Computed values

Ag2Co9Cu (Pm), [100]–[010] shear strain: +4.5%
functional: PET-OMat-S (machine-learned potential)
strain energy: 4.858 meV atom⁻¹
shearing stress (τ): 2.840 GPa

CoNi (P4/mmm)
functional: WC
average DOS within approximately ±0.2 eV of the Fermi level: 1.169 states/eV per atom
DOS spin polarization near EF: -71.71 %
largest single-site spin moment (m_max): 1.672 μ_B
measured: CoNi (Fm-3m): ordered moment = 1.8 μB (for Co, neutron diffraction)

AsHgMg2P (P3m1)
functional: PET-OMAD-S (machine-learned potential)
second-order elastic constant C44: 24.44 GPa

FeB-type TiSi (Pnma), +0.8% biaxial strain in the (010) plane
functional: PBEsol
unit-cell edge length a: 6.504 Å
unit-cell edge length b: 3.603 Å
c lattice constant: 5.004 Å
ρ_calc: 4.303 g/cm3
average nearest-neighbor distance: 2.475 Å
shortest Si–neighbor distance in the first coordination shell: 2.392 Å
measured: TiSi (Pnma): a = 6.55, b = 3.64, c = 4.99 Å (published cell of synthetic TiSi, on the paper's own axes); unstrained TiSi (Pnma): density = 4.21 g/cm³ (X-ray)